DFT results

We ran PBEsol, at 300 K with vibrations on La2Zr2O7 (Fd-3m) and found that its atomic volume at 300 K with phonon contributions (PBEsol) is 14.24 A^3/atom. When La2Zr2O7 (Fd-3m) is measured, the volume is 14.26 Å³/atom (diffraction).